Computed values

HfSn2GeO8(0 1 0) surface (Cmmm), film thickness 10.0 Å by HISS+SOC → computed electronic band gap 4.0 eV
titanium ditelluride (TiTe2) (P6_3mc), 2D form, layer count 4 by HSE12s+SOC → computed electronic band gap 0.0 eV [observed: bulk TiTe2 (P-3m1): band gap 0 eV (metallic, no gap)]
orthorhombic tungsten monoboride(1 0 0) surface, film thickness 6.3 Å by DFT (PBEsol) → computed electronic band gap 0.0 eV [observed: bulk WB (Cmcm): band gap 0 eV (a metal, no gap)]
CdZn2S3 (Cm) by B3PW91 → computed electronic band gap 3.0 eV
EuNiGe3(1 0 0) surface (I4mm), film thickness 4.3 Å by hybrid DFT (HSE06) → computed electronic band gap 0.0 eV [observed: bulk EuNiGe3 (I4mm): band gap 0 eV (metallic, no gap)]
Rb2CdFCl3 (Immm) by DFT (PBEsol) → computed electronic band gap 3.4 eV
yttrium(III) bromide (YBr3) (R-3), 2D form, 1 ML by HISS → computed electronic band gap 5.9 eV
PdNiIn3(11-20) surface (P-3m1), film thickness 8.9 Å by HISS → computed electronic band gap 0.0 eV
Ba3NiRu2Ir3As6 (F222) by r²SCAN+rVV10 → computed electronic band gap 0.0 eV
V7Cr(1 0 0) surface (I4/mmm), film thickness 6.2 Å by DFT (r2SCAN) → computed electronic band gap 0.0 eV
Ba2MgSn6(11-20) surface (P-3m1), film thickness 10.4 Å by hybrid DFT (HSE06) → computed electronic band gap 0.0 eV
Pd2Ni(1 0 0) surface (C2/m), film thickness 9.8 Å by DFT-LDA → computed electronic band gap 0.0 eV
SrRhZn, slab cut parallel to the (100) plane, approximately 9 Å thick, indexed in the ordered unit cell, with Co on the outermost Rh sites by DFT (PBEsol) → computed electronic band gap 0.0 eV
MgNiSi(0 1 0) surface (Pnma), film thickness 11.9 Å by HSEsol → computed electronic band gap 0.0 eV
CuAsSe2 (Pnma), sheet, 1 layer by HSE06+D3(BJ) → computed electronic band gap 0.5 eV
Rb2GeCl3Br (Fmm2) by hybrid DFT (HSE06) → computed electronic band gap 2.3 eV
SrRh2Sn2(1 0 0) surface (P4/nmm), film thickness 9.0 Å by hybrid DFT (HSE06) → computed electronic band gap 0.0 eV
BaThSb2 (R-3m), (11-20) surface, 4.6 Å film by DFT (PBEsol) → computed electronic band gap 1.0 eV
V2CGe MAX phase(11-20) surface, film thickness 4.5 Å by HSEsol → computed electronic band gap 0.0 eV [observed: bulk V2CGe (MAX phase, P63/mmc): band gap 0 eV (a metal, no gap)]
Ti3Cu2AgS8 (R-3m) by DFT (PBEsol) → computed electronic band gap 0.0 eV
Ta2W9Mo, slab cut parallel to the (10-10) plane, parent-cubic {211} orientation, with a thickness of about 8 Å by hybrid DFT (HSE06) → computed electronic band gap 0.0 eV
zinc-blende boron phosphide(1 1 0) surface (F-43m), film thickness 9.6 Å by DFT-LDA → computed electronic band gap 0.4 eV [observed: bulk BP (adamantine, F-43m): band gap 2.0 eV (300 K)]
Sc2PSe (R-3m) by DFT (PBEsol) → computed electronic band gap 0.0 eV
Ca2Mg10AlGa3 (C2) by hybrid DFT (HSE06) → computed electronic band gap 0.0 eV